ZrSiO4 (F-43m, No. 216), fixed GeSiO4 cell
functional: PBE
mean distance to the nearest neighbour: 1.576 Å
mean distance from the Zr site to its 4 nearest neighbours: 1.817 Å

Zr4HgGeC2 (P-6m2, No. 187)
functional: PBE
density of states within about 0.2 eV of the Fermi level: 0.471 states/eV per atom

Zr4Co7Ge6 (Im-3m, No. 229)
functional: PBE
volume: 14 Å³/atom

Mn6ZnGe (P4/mmm, No. 123)
functional: PBE
remark: not the ground state
energy of formation: 0.1 eV/atom

ZrTiS2Se2 (P3m1, No. 156), under biaxial strain of -3% in the (0001) plane, other dimensions fixed
functional: HSE06
remark: doubtful: the step to a band edge, which was taken from another method's bands, may not hold here
calculated band gap: 0.0 eV

InBN2 (P3m1, No. 156)
functional: PW91
hole mass (harmonic mean over directions): 0.361 m_e

HfSiO4 (I4_1md, No. 109)
functional: HSE06@PBE
calculated band gap: 5.1 eV
experimental value: HfSiO4 (amorphous): band gap 6.0 eV

MgYGa (P-62m)
functional: PBEsol
remark: doubtful
density of states within about 0.2 eV of the Fermi level: 0.202 states/eV per atom

ZnMnF4 (P4/mmm, No. 123)
functional: PBE
volume: 11 Å³/atom

ZrSnS4 (P-3m1, No. 164)
functional: r²SCAN+rVV10
volume: 23 Å³/atom

Ba2FeNbO6 (P4/mmm, No. 123), -1.5% (001) biaxial strain
functional: revTPSS
remark: not the ground state
calculated band gap: 0.0 eV

Hf2ZrNb2N5 (R-3m, No. 166)
functional: PBE
energy of formation: -1.5 eV/atom

Hf2RuNi (Cmmm, No. 65)
functional: PBE
calculated band gap: 0.0 eV

Fe2Ta4S5Se5 (Cm), spins ferromagnetic
functional: PBE+D3(BJ)
volume: 20 Å³/atom

rhombohedral Al4C3 (R-3m), +1.5% biaxial strain in the (0001) plane
functional: PBE
volume: 12 Å³/atom
experimental value: unstrained Al4C3 (R-3m): volume 11.42 Å³/atom (diffraction)

GeSi2 (I-4m2, No. 119), under biaxial strain of +1% in the (001) plane, other dimensions fixed
functional: GFN1-xTB (tight binding)
remark: without LO-TO splitting
top optical phonon: 416 cm-1

LaSc2N3 (P-3m1, No. 164), fixed YSc2N3 cell
functional: PBE
remark: doubtful
density of states within about 0.2 eV of the Fermi level: 0.070 states/eV per atom

Al3As2Sb (Cm, No. 8)
functional: PBE
calculated smallest direct gap: 0.630 eV

GeSe, two-dimensional structure, isotropic in-plane strain of +3%
functional: PBE
lowest optical phonon at the zone centre (negative if imaginary): 67.41 cm⁻¹

TiTaVSi6 (P2, No. 3), -3% (001) biaxial strain
functional: r²SCAN
longest distance from Ta to its first shell of neighbours: 2.708 Å
strain normal to the (001) plane: 1.331 %

TiSiO4 (F-43m, No. 216)
functional: LAK
remark: doubtful
hole mass (harmonic mean over directions): 1.657 m_e

NiRh2 (I4/mmm)
functional: PBEsol
density of states within about 0.2 eV of the Fermi level: 1.728 states/eV per atom
mean Fermi velocity: 3.460 10⁵ m/s
Drude plasma energy (mean over directions): 7.557 eV
Drude plasma energy (in the basal plane): 7.512 eV
Drude plasma energy (along c): 7.646 eV
resistivity times mean free path, ρλ (mean over directions): 3.831 10⁻¹⁶ Ω m²

GaAlAsSb (R3m, No. 160), sheared by +4.5% between the [1-100] and [11-20] axes
functional: HSE06@PBE
calculated band gap: 0.8 eV

InBNSb (R3m, No. 160)
functional: LDA
density of states within about 0.2 eV of the Fermi level: 0.125 states/eV per atom

ordered Sn0.4Ge0.6S (C2/m, No. 12)
functional: PBE
energy of formation: -0.3 eV/atom

Co3Pd2 (C2/m, No. 12)
functional: MACE-MPA-0 (machine-learned potential)
bulk modulus: 184 GPa

ZnGeO3 (R-3, No. 148), fixed ZnSnO3 cell
functional: PET-MAD-S 1.6 (machine-learned potential)
remark: without LO-TO splitting
top optical phonon: 613 cm-1

FePtPdNi (Pmm2)
functional: EAM (force field)
volume: 13 Å³/atom

NiPS3 (C2/m, No. 12), +0.5% (001) biaxial strain
functional: LDA
remark: doubtful: the gap is so narrow that the bands may be inverted
mean electron mass: 1.17 m_e

LaLuAl2O6 (R32)
functional: PBEsol
hole mass (harmonic mean over directions): 0.931 m_e

MoP (P-6m2), -2% biaxial strain in the (10-10) plane
functional: PET-OMAD-S (machine-learned potential)
energy relative to the unstrained cell: 14.20 meV/atom
mean in-plane stress, positive in tension: -8.162 GPa

InScAl2Se6 (Cm, No. 8)
functional: PBEsol
volume: 24 Å³/atom